DFT results

WC run on copper, (001) surface slab, approximately 11 Å thick, with Al on the outermost Cu sites finished: density of states within about 0.2 eV of the Fermi energy = 0.448 states/eV per atom
PBE run on AgCuGa2Se4 (I-4) finished: a-axis length = 5.852 Å, unit-cell parameter c = 11.35 Å
HSE06@PBE run on sphalerite zinc telluride finished: computed maximum gap around the Fermi energy = 2.168 eV, computed energy of the lowest unoccupied state relative to the highest occupied state = 2.168 eV; vs measured: band gap 2.26 eV (298 K)
PBE run on rhombohedral ordered AgBr0.5I0.5 (No. 160) (remark: doubtful: it includes the strain energy of another functional's geometry) finished: formation energy from the elements = -0.37 eV/atom
LDA run on monoclinic arsenic triselenide (No. 12) finished: volume = 22.2 A^3/atom; vs measured: volume 23.13 Å³/atom (diffraction)
PBEsol run on orthorhombic InAuAl2P4 (No. 25), neutral P vacancy (V_P) (next to 2 Al and 2 Au), 32 atoms/cell finished: density of states within about 0.4 eV of the Fermi energy = 0.255 states/eV per atom
PBE run on cubic NaLiSiH6 (No. 216), (110)-oriented surface, film 5.0 angstroms in thickness finished: surface energy γ = 0.33 J m-2
PET-MAD-S 1.6 (machine-learned potential) run on rhombohedral Y4AgHg2In (No. 166), (11-20)-oriented surface, film 5.2 angstroms in thickness finished: surface energy γ = 1.03 J m-2
PBEsol run on TiRu2IrO8 (Cmm2) finished: density of states within about 0.4 eV of the Fermi energy = 0.549 states/eV per atom
PBEsol run on rhombohedral ordered InP0.5Sb0.5 (No. 160), (11-20)-oriented surface, film 4.4 angstroms in thickness finished: E_vac − E_CBM = 3.63 eV
PW91 run on rock-salt TiC (Fm-3m), (001) surface, 17.2 Å film finished: density of states within about 0.2 eV of the Fermi energy = 0.125 states/eV per atom
PBEsol run on tetragonal Cd2MgZnTe4 (No. 82) finished: formation energy from the elements = -0.49 eV/atom
PBEsol run on orthorhombic In2Ga2AsP3 (No. 42) finished: ρ = 4.789 g/cc, mean nearest-neighbour distance = 2.428 Å, a-axis length = 8.039 Å, cell length b = 8.066 Å, unit-cell parameter c = 11.48 Å, average distance from As to its 4 nearest neighbors = 2.528 Å
PBE0@PBE run on tetragonal Ge5Si (No. 119), (100)-oriented surface, H-terminated 4.0 Å slab finished: computed direct band gap = 3.283 eV
LDA run on Ru (Fm-3m), (001) surface, 7.5 Å film finished: density of states within about 0.2 eV of the Fermi energy = 1.373 states/eV per atom
PBE run on HfZrTiN3 (Imm2), (010) surface, 9.0 Å film finished: work function Φ = 2.33 eV